Computed values

compound	space group	method	result	experiment
defect chalcopyrite mercury gallium telluride	I-4	HSE06+D3	calculated energy band gap 1.46 eV	-
hexagonal Li4CoO5	P63/mmc	a learned potential, on a structure that the potential relaxed and DFT didn't	MLIP-relaxed volume (no DFT relaxation) 7.66 A^3/atom; MLFF formation energy E_form of the MLFF-optimised structure without DFT re-optimisation -1.661 eV/atom; energy relative to competing phases from a machine-learning potential, on a geometry optimized with the potential but not with DFT 43 meV/atom	-
monoclinic AgWF8	P21/m	r2SCAN+U	largest atomic magnetic moment 0.47 μ_B; volume magnetization μ0M 0.00 T; min(E_non-FM) − EFM -79.5 meV per magnetic atom	-
cubic Rb2Ge2O3	I213	hybrid DFT (HSE06)	calculated smallest direct band-gap energy Eg,dir 2.53 eV	-
tetragonal Mn2Fe2Se5	I-4	DFT (r2SCAN)	atomic volume 30.6 A^3/atom	-
Ta3CoGe	Pmc21	DFT (PBE)	E_f -0.25 eV/atom	-
orthorhombic cobalt oxide hydroxide	Pmn21	hybrid DFT (HSE06)	calculated energy band gap 3.30 eV	-
trigonal Sc4Ag2ZnSn2	P-3m1	DFT (r2SCAN)	shear modulus μ 18 GPa; Young's modulus 48 GPa	-
hexagonal CaV2B6	P6/mmm	DFT (PBE)	compression modulus 209 GPa	-
hexagonal calcium chloride	P-62m	r2SCAN+rVV10	atomic volume 22.2 A^3/atom	CaCl2 (Pnnm): volume 28.09 Å³/atom (diffraction)
Fe6SiAs2	P-62m	DFT (PBE)	net magnetic moment μ 1.23 μB per atom	-
monoclinic bismuth trichloride	P21/c	DFT (r2SCAN)	atomic volume 28.0 A^3/atom	BiCl3 (Pna21): volume 27.58 Å³/atom (diffraction)